DFT results

When Mg2HgS3 (Cmc21) is calculated with DD-r2SCANH with spin-orbit coupling, the calculated band gap is 3.66 eV.
We ran r2SCANh on Ag<sub>2</sub>HgGeTe<sub>3</sub>S (P1, #1) and found that its calculated least direct gap is 0.87 eV, its calculated band gap with spin-orbit coupling is 0.72 eV, its density is 6.33 g/cm³ and its energy above competing phases is 28 meV/atom.
When CaCr<sub>3</sub>(P<sub>2</sub>O<sub>7</sub>)<sub>2</sub> (P2<sub>1</sub>/c, #14) is calculated with r2SCAN+U, the bulk modulus is 82 GPa.
We ran r2SCAN+DMFT at 600 K with a fixed double counting, paramagnetic, with an assumed rate for phonons on VCo4Zn3 (P4/mmm) (double counting: fixed, bands: r2scan, kelvin: 600) (remark: with mostly assumed scattering) and found that its resistivity at 600 K by DMFT is 70 μΩ cm and its paramagnet's Seebeck coefficient at 600 K by DMFT is 3 μV/K.
We ran HSE06 on Li<sub>2</sub>BeSiS<sub>4</sub> (Pc, #7) and found that its calculated band gap is 4.71 eV.
When Ca<sub>3</sub>Zn (Cmcm, #63) is calculated with r2SCAN, the density is 2.25 g/cm³, the energy above competing phases is 1 meV/atom, the cohesive energy is 2.06 eV/atom and the states at Fermi level is 0.92 per eV per atom. Measurements on it find a density of 2.2 g/cm³ (Re3B type, X-ray density, X-ray diffraction).
When BaPtBi (P-6m2) is calculated with r2SCAN, the density is 9.55 g/cm³, the energy above competing phases is -10 meV/atom, the cohesive energy is 4.22 eV/atom and the states at Fermi level is 0.67 per eV per atom.
When TlGe<sub>3</sub>SbTe<sub>5</sub> (R3m, #160) is calculated with HSE06, the calculated band gap is 0.58 eV.
When tetragonal Ba<sub>2</sub>YCu<sub>3</sub>O<sub>6</sub> (P4/mmm, #123) is calculated with r2SCAN+U, the density is 6.12 g/cm³ and the energy above competing phases is -10 meV/atom. Measurements on it find a density of 6.19 g/cm³ (tetragonal oxygen-defect perovskite, single crystal, X-ray density from cell, single-crystal X-ray diffraction).
When B2 IrAl (Pm-3m) is calculated with r2SCAN, the root-mean-square Fermi velocity is 7.38 10⁵ m/s, the plasma frequency along a is 4.38 eV, the plasma frequency along b is 4.38 eV and the plasma frequency along c is 4.38 eV.
When cobalt ludwigite (Co<sub>3</sub>O<sub>2</sub>(BO<sub>3</sub>)) is calculated with r2SCAN+U, the calculated least direct gap is 1.73 eV.
When sodium monophosphide (P2<sub>1</sub>2<sub>1</sub>2<sub>1</sub>, #19) is calculated with r2SCAN, the volume is 21.3 Å³ per atom. In experiments on it, the volume is 21.60 Å³/atom (diffraction).
When trirutile-type Al<sub>2</sub>TeO<sub>6</sub> is calculated with HSE06, the volume is 9.6 Å³ per atom.
When Ti<sub>3</sub>NbIr<sub>2</sub> (P4mm, #99) is calculated with r2SCAN, the volume is 15.7 Å³ per atom.
We ran r2SCAN+rVV10 on In3AlBi4 (P-43m) and found that its formation energy is -0.02 eV per atom.
We ran r2SCAN+D4 on Ac<sub>4</sub>Ir<sub>2</sub>I (R-3m, #166) and found that its formation energy is -0.95 eV per atom.
We ran r2SCAN, for the best-conducting or the mean polarisation on TiPd<sub>2</sub>Al<sub>3</sub> (P4/mmm, #123) (remark: above a zero of ε1 at 2.75 eV that is too damped to count) and found that its energy of the lowest plasmon for the best-conducting or the mean polarisation is 17.93 eV.
We ran r2SCAN+U on spinel MnRh<sub>2</sub>O<sub>4</sub> and found that its shear modulus is 51 GPa and its Young's modulus is 139 GPa.
We ran r2SCAN on CoIn8 (P-62m) and found that its shear modulus is 17 GPa and its Young's modulus is 46 GPa.
When terbium(III) selenide (Pnma, #62) is calculated with r2SCAN, the bulk modulus is 72 GPa.
When platinum is calculated with PBEsol, the magnetic moment is 0.00 μB per atom.
When Ba<sub>2</sub>AlV<sub>2</sub>F<sub>11</sub> (P3<sub>2</sub>, #145) is calculated with r2SCAN+U, the shear modulus is 23 GPa and the Young's modulus is 61 GPa.
When CuAu-I GaAlAs<sub>2</sub> (temperature: 300) is calculated with r2SCAN, the lattice thermal conductivity in r2SCAN at 300 K in the best direction is 45.19 W/(m K), the mean lattice thermal conductivity with one isotope of each element at 300 K by the Boltzmann equation in r2SCAN is 43.88 W/(m K), the share of the heat-carrying phonons' scattering that is by four-phonon collisions at 300 K by the Boltzmann equation in r2SCAN is 10.0 %, the free path beyond which half of the heat is carried at 300 K by the Boltzmann equation in r2SCAN is 241.8 nm, the lattice thermal conductivity along a at 300 K by the Boltzmann equation in r2SCAN is 45.19 W/(m K) and the lattice thermal conductivity along b at 300 K by the Boltzmann equation in r2SCAN is 45.19 W/(m K). Experimentally, Al0.5Ga0.5As (alloy, F-43m) has a thermal conductivity of 11 W/(m K) (alloy).
We ran r2SCAN+rVV10 on Dy<sub>5</sub>SnSe<sub>4</sub> (I4/m, #87) and found that its mean linear thermal expansion at 300 K in the full quasi-harmonic approximation by r2SCAN is 12.0 10⁻⁶/K, its share of the positive part of the expansion at 300 K that modes with a negative Grüneisen parameter cancel, by r2SCAN is 0.00 % and its product of Young's modulus and the square of r2SCAN's mean linear expansion at 300 K with dispersion forces is 14.5 J/(m³ K²).